BEEF-vdW predicts that indium(I) sulfide (P$\bar{3}$m1, #164) has a density of electronic states g(E) within roughly 0.2 eV on either side of the Fermi level of 0.180 states/eV per atom and an average Fermi velocity of 6.458 10⁵ m/s.
DFT (r2SCAN) predicts that CaNiPt$_2$Al$_2$ (Cmmm, #65) has an average distance between Pt and its 8 nearest neighbours of 2.642 Å.
DFT (PBEsol) predicts that KHSe (Ama2, #40) has a static ε$_r$ of 4.9.
HISS predicts that La$_2$PtAu (P4/mmm, #123) (remark: doubtful) has a density of electronic states g(E) within roughly 0.2 eV on either side of the Fermi level of 0.625 states/eV per atom and an average Fermi velocity of 6.559 10⁵ m/s.
DFT (PBEsol) predicts that Lu2AsTe (R3m) has a c$_{13}$ of 51.01 GPa, a c$_{33}$ of 147.1 GPa, a c$_{44}$ of 63.42 GPa, a Drude plasma energy ħω_p averaged over directions of 3.187 eV, a ħω_p,ab of 3.742 eV and a c-axis Drude plasma frequency of 1.570 eV.
DFT (PBEsol) gives Pt2Ga2Al (P-3m1) a c$_{33}$ of 284.4 GPa, a c$_{44}$ of 50.19 GPa, a Drude plasma energy ħω_p averaged over directions of 5.436 eV, a ħω_p,ab of 5.782 eV, a c-axis Drude plasma frequency of 4.667 eV and a direction-averaged ρλ of 16.35 10⁻¹⁶ Ω m².
HISS gives rock-salt GaTe (Fm-3m) a density of electronic states g(E) within roughly 0.2 eV on either side of the Fermi level of 0.368 states/eV per atom and an average Fermi velocity of 12.16 10⁵ m/s.
hybrid DFT (HSE06) predicts that MgZn$_2$As$_2$ (P$\bar{3}$m1, #164) has a calculated energy gap of 0.69 eV.
PET-OMat-S+D3(BJ) (machine-learned potential) predicts that Sc$_3$In$_3$Ga$_2$N$_8$ (P2/m, #10) has an incompressibility of 188 GPa.
DFT (PBEsol) predicts that Sn3Ge5 (Cm) (+1% biaxial strain in the (001) plane) has a frequency of the lowest Γ-point optical mode (negative values denote imaginary frequencies) of 38.06 cm⁻¹.
DFT-LDA gives ZnPb$_4$Se$_2$Te$_3$ (I$\bar{4}$m2, #119) (constrained to the ZnHg$_4$Se$_2$Te$_3$ lattice) a density of electronic states g(E) within roughly 0.2 eV on either side of the Fermi level of 0.174 states/eV per atom.
DFT (r2SCAN) predicts that TiIr$_2$Al (Fm$\bar{3}$m, #225) has a frequency of the lowest Γ-point optical mode (negative values denote imaginary frequencies) of 47.42 cm⁻¹.
rVV10 gives Mg5SSe4 (Immm) (remark: doubtful: it includes the strain energy of another functional's geometry) an enthalpy of formation of -1.30 eV per atom.
GFN1-xTB (tight binding) gives GeSi3 (Pmma) (+2% uniaxial strain along [100]) a calculated minimum vertical band gap of 0.227 eV.
PET-MAD-S 1.6 (machine-learned potential) gives zinc sulfide (P3m1, #156) (+1% biaxial strain parallel to (10$\bar{1}$0)) (remark: without LO-TO splitting) a top zone-centre optical mode of 338 cm⁻¹. When unstrained ZnS (F-43m) is measured, the highest zone-centre phonon is 277 cm⁻¹ (Raman scattering at room temperature).
DFT (r2SCAN) predicts that Sn4GeTe5 (I4) (+1.12% shear strain between [100] and [001]) has a mean nearest-neighbour distance of 2.969 Å, a min. Ge–1NN distance of 2.797 Å and a longest center-to-vertex distance in the Ge coordination polyhedron of 3.264 Å.
HISS gives CsMg$_4$PAs$_2$ (P4/mmm, #123) (under 3 GPa pressure) a calculated energy gap of 1.96 eV.
DFT (PBEsol) predicts that Ti3Cu (Pm-3n) (remark: without LO-TO splitting) has a top zone-centre optical mode of 298 cm⁻¹.
DFT (PBEsol) gives CsK2TlCl4 (P2/m) (+2.4% biaxial strain in the (001) plane, other dimensions held) (remark: without LO-TO splitting) a top zone-centre optical mode of 144 cm⁻¹.
hybrid DFT (HSE06) gives Sb2O3 (P-421c) a calculated energy gap of 3.48 eV. Experimentally, Sb2O3 (Fd-3m) has an optical gap of 4.0 eV (roughly, for indirect transitions, at an unstated temperature, by optical measurements).
r2SCAN+D3(BJ) predicts that TiMo$_3$S$_6$Te$_2$ (P3m1, #156) (remark: without LO-TO splitting) has a top zone-centre optical mode of 448 cm⁻¹.
DFT (PBEsol) gives LaRhAs (I41md) a density of electronic states g(E) within roughly 0.2 eV on either side of the Fermi level of 0.558 states/eV per atom.
DFT (r2SCAN) predicts that silver fluoride (P6$_3$/mmc, #194) (-2.4% biaxial strain parallel to (0001)) (remark: without LO-TO splitting) has a top zone-centre optical mode of 353 cm⁻¹.
BEEF-vdW gives NbNi4Ga (P-1) (remark: doubtful: the average over energy may be far from the value at the Fermi level itself, and can even change the other way) a density of electronic states g(E) within roughly 0.4 eV on either side of the Fermi level of 0.737 states/eV per atom.